With r2SCAN, we obtain for trigonal Ru3Al2Sn [P-3m1] an energy of formation of -0.51 eV per atom. With r2SCAN, we obtain for tetragonal Sc3CoNiZn [I4/mmm] an energy of formation of -0.38 eV per atom. Calculations on Rh3Pd3Zn3In2Ga [Cmm2] with LDA (remark: doubtful: it includes the strain energy of another functional's geometry) yield an energy of formation of -0.50 eV per atom. With PBEsol, we obtain for LaSn2 [P-3m1] an energy of formation of -0.59 eV per atom. With RPA@PBEsol, we obtain for MnNi2Al [Fm-3m] (remark: doubtful: it includes the strain energy of another functional's geometry) an energy of formation of -0.43 eV per atom. Measurements on MnNi2Al (alloy, Pm-3m) find a formation enthalpy of -128 kJ/mol (high-temperature direct reaction calorimetry). With PET-OMat-S (machine-learned potential), we obtain for cubic Pd4In3GaSn4 [P-43m] an energy of formation of -0.42 eV per atom. Calculations on tetragonal Ba2SrAu [P4/mmm] with AM05 yield an energy of formation of -0.33 eV per atom. Calculations on monoclinic TiW2NbC2 [Pm] with HSE06 yield an energy of formation of -0.47 eV per atom. With r2SCAN, we obtain for hexagonal KYO2 [P6_3/mmc] an energy of formation of -3.07 eV per atom. Calculations on tetragonal SrCo2In2 [I4/mmm] with HSE06 yield an energy of formation of 0.33 eV per atom. With SCAN+rVV10, we obtain for tetragonal Sc2TiRh3 [P4/mmm] (remark: doubtful: it includes the strain energy of another functional's geometry) an energy of formation of -1.06 eV per atom. Calculations on cubic Sc2AlGa [Fm-3m] with RPA@r²SCAN yield an energy of formation of -0.51 eV per atom. Calculations on cubic NbRuAs [F-43m] with PET-OMAD-S (machine-learned potential) yield an energy of formation of -0.46 eV per atom. With PBEsol, we obtain for trigonal Hg6SSe2Te3 [P3m1] an energy of formation of -0.15 eV per atom. With SCAN, we obtain for rhombohedral Al7P2As3Bi2 [R3m] (remark: doubtful: it includes the strain energy of another functional's geometry) an energy of formation of -0.37 eV per atom. With PET-MAD-S 1.6 (machine-learned potential), we obtain for rhombohedral GaAlB2N4 [R3m] an energy of formation of -0.88 eV per atom. Calculations on cubic PtPN [P2_13] with optB86b-vdW (remark: doubtful: it includes the strain energy of another functional's geometry) yield an energy of formation of -0.35 eV per atom. With PET-OMat-S (machine-learned potential), we obtain for orthorhombic ScNiAl2 [Cmcm] an energy of formation of -0.65 eV per atom. Calculations on tetragonal As3S3O2 [I4/mmm] with r²SCAN+D3(BJ) yield an energy of formation of -0.35 eV per atom. With PBEsol, we obtain for monoclinic FeCo2Pt6Ni3 [C2/m] an energy of formation of -0.11 eV per atom. Calculations on half-Heusler NbIrGe with AM05+SOC (remark: doubtful: it includes the strain energy of another functional's geometry) yield an energy of formation of -0.58 eV per atom. Calculations on GeSi5 [Imm2] with r2SCAN yield an energy of formation of 0.01 eV per atom. With r2SCAN, we obtain for orthorhombic BaAgSn [Imm2] an energy of formation of -0.58 eV per atom. With r2SCAN, we obtain for K3In2I5 [I4/mmm] an energy of formation of -1.35 eV per atom.